With SevenNet-l3i5+D3(BJ) (machine-learned potential), we obtain for tetragonal ZnCu$_2$Ca$_2$O$_2$S$_2$ (space group I4/mmm) (-3% biaxial strain parallel to (100)) a volume of 13.6 Å³/atom.
When unstrained MgGeO3 (Pbca) is measured, the optical gap is 5.68 eV (polycrystal, 295 K, diffuse reflectance). Calculations on MgGeO3 (space group R3) (-1.2% biaxial strain in the (0001) plane) with r2SCAN yield a theoretical smallest direct gap of 3.603 eV.
Calculations on trigonal HgGeTeO$_6$ (space group P312) with HSE06 yield a theoretical smallest direct gap of 3.177 eV.
With PBEsol, we obtain for MnAu5 (space group Amm2) (remark: not the ground state) a theoretical band gap of 0.00 eV.
With PBEsol, we obtain for tetragonal Fe$_2$AgAl$_3$ intermetallic (space group P4/mmm) a volume of 12.9 Å³/atom.
Calculations on LaScRh2Te2 (space group P-4m2) with r2SCAN yield an energy of formation of -1.20 eV/atom.
With HSE06+BSE, we obtain for bromoform (CHBr$_3$) (space group P6$_3$) (at a pressure of 8 GPa) a binding energy of the lowest direct exciton of 0.714 eV and a refractive index at 589 nm with excitons of 2.325.
With PBEsol, we obtain for monoclinic Ga$_4$PAsSb$_2$ (space group Cm) (under +6.75% shear between [001] and [010]) a theoretical band gap of 0.00 eV.
In experiments on BaRuO3 (Pm-3m) at ambient pressure, a = 4.006 Å (powder X-ray diffraction). With r2SCAN, we obtain for cubic perovskite barium ruthenate (at a pressure of 12 GPa) a lattice constant a of 3.942 Å, a density of 7.763 g/cm³, a mean distance to the nearest neighbour of 2.134 Å and a mean distance from the Ru site to its 6 nearest neighbours of 1.971 Å.
Calculations on orthorhombic MgYAu$_2$ intermetallic (space group Amm2) with r2SCAN yield a longitudinal speed of sound in a polycrystal of 3.434 km/s, a transverse speed of sound in a polycrystal of 1.579 km/s and an elastic Debye temperature of 189.4 K.
With SevenNet-0+D3(BJ) (machine-learned potential), we obtain for YScO3 (space group Pnma) (+1.5% uniaxial strain along [100]) a volume of 12.4 Å³/atom.
With r2SCAN, we obtain for trigonal IrBaSiO$_6$ (space group P312) (under +6.75% shear between [0001] and [11$\bar{2}$0]) a theoretical band gap of 0.00 eV.
Experimentally, Ba2IrInO6 (P-3m1) has a volume of 14.56 Å³/atom (diffraction). With PBEsol, we obtain for monoclinic barium iridium indium oxide Ba$_2$IrInO$_6$ (space group C2/m) a volume of 13.8 Å³/atom.
With LDA, we obtain for orthorhombic TiMo$_7$ intermetallic (space group Cmmm) (-3% biaxial strain parallel to (100)) a theoretical band gap of 0.00 eV.
Calculations on Sc2AlN3 (space group Cm) with PBEsol yield a volume of 12.2 Å³/atom.
Calculations on tetragonal Ti$_8$Ni intermetallic (space group I4/mmm) with MACE-MPA-0 (machine-learned potential) yield a lowest optical phonon at the zone centre (negative if imaginary) of -80.70 cm⁻¹.
With PBEsol+DMFT, we obtain for Nb2Co3Al3 (space group P4mm) a theoretical band gap of 0.00 eV.
With SevenNet-l3i5 (machine-learned potential), we obtain for tetragonal tantalum vanadium oxide Ta$_3$VO$_8$ (space group I$\bar{4}$2m) (remark: without LO-TO splitting) a top optical phonon of 679 cm-1.
With MACE-MPA-0 (machine-learned potential), we obtain for cubic Ti$_6$PdPt intermetallic (space group Pm$\bar{3}$) a bulk modulus of 168 GPa.
Calculations on orthorhombic calcium lead selenide Ca$_3$PbSe$_4$ (space group Imma) with PBEsol yield an energy of formation of -1.65 eV/atom.
With PBEsol, we obtain for orthorhombic Mg$_6$Pd$_2$AlGa intermetallic (space group Pmm2) (ε_[010] = +0.5%, uniaxial) a density of states within about 0.2 eV of the Fermi level of 0.361 states/eV per atom and a uniaxial stress, positive in tension of 0.430 GPa.
Calculations on orthorhombic niobium tungsten chromium nitride Nb$_4$WCr$_3$N$_4$ (space group Amm2) with r2SCAN yield a volume of 11.5 Å³/atom.
Calculations on K2AsGeH (space group P21/m) with HSE06 yield a theoretical band gap of 0.99 eV.
Calculations on tetragonal Ti$_4$Mn$_3$Rh intermetallic (space group P4/mmm) with MACE-MPA-0 (machine-learned potential) yield an energy of formation of -0.46 eV/atom.
With HSE06, we obtain for rhombohedral tungsten nickel silicide WNi$_2$Si$_3$ (space group R3m) a density of states within about 0.2 eV of the Fermi level of 0.316 states/eV per atom.
In experiments on CsGaSe3 (P21/c), the optical gap is 2.17 eV (at an unstated temperature, by diffuse reflectance, on a powder). Calculations on monoclinic cesium gallium selenide CsGaSe$_3$ (space group Cc) with DD-r²SCANH yield a theoretical smallest direct gap of 3.634 eV.
Calculations on CsRbNaAs (space group P63mc) (at 2 GPa) with r2SCAN yield a volume of 34.2 Å³/atom.
Calculations on La2Pt3Ag3 (space group Amm2) (+3.6% biaxial strain in the (001) plane) with r2SCAN yield a longest distance from Ag to its first shell of neighbours of 3.432 Å and a strain normal to the (001) plane of -5.632 %.
Calculations on orthorhombic MnPd$_5$ intermetallic (space group Amm2) (ε_[100] = -0.75%, uniaxial) with PBEsol yield a lattice constant a of 4.437 Å, a lattice constant b of 8.201 Å, a lattice constant c of 4.751 Å, a density of 11.28 g/cm³, a mean distance to the nearest neighbour of 2.719 Å and a shortest distance from Pd to its first shell of neighbours of 2.713 Å.
With PET-OMAD-S (machine-learned potential), we obtain for hexagonal Sn$_2$GePb (space group P$\bar{6}$m2) an elastic constant C44 of 14.19 GPa, a Poisson's ratio (Hill average) of 0.325, a longitudinal speed of sound in a polycrystal of 3.070 km/s, a transverse speed of sound in a polycrystal of 1.563 km/s and an elastic Debye temperature of 162.4 K.
With PBEsol, we obtain for monoclinic Ti$_6$NbAl$_5$ intermetallic (space group P2/m) (at a pressure of 16 GPa) a theoretical band gap of 0.00 eV.
With HSE06, we obtain for monoclinic La$_4$GeAsTe$_2$ (space group P2/m) a density of states within about 0.2 eV of the Fermi level of 0.282 states/eV per atom, a shear modulus (Hill average) of 36.13 GPa, a Young's modulus (Hill average) of 90.41 GPa, a Poisson's ratio (Hill average) of 0.251, a longitudinal speed of sound in a polycrystal of 4.184 km/s and a transverse speed of sound in a polycrystal of 2.412 km/s.